{"formula": "HgS", "sg": "P6_3mc, No. 186", "xc": "LDA", "V/N [Å³ per atom]": 24.8, "observed": "HgS (F-43m): volume = 25.05 Å³/atom (diffraction)"}
{"formula": "ZrTi3O8", "sg": "P-4m2, No. 115", "case": "uniaxial strain ε = -1.5% along [001]", "xc": "GGA-PBE", "V/N [Å³ per atom]": 12.3}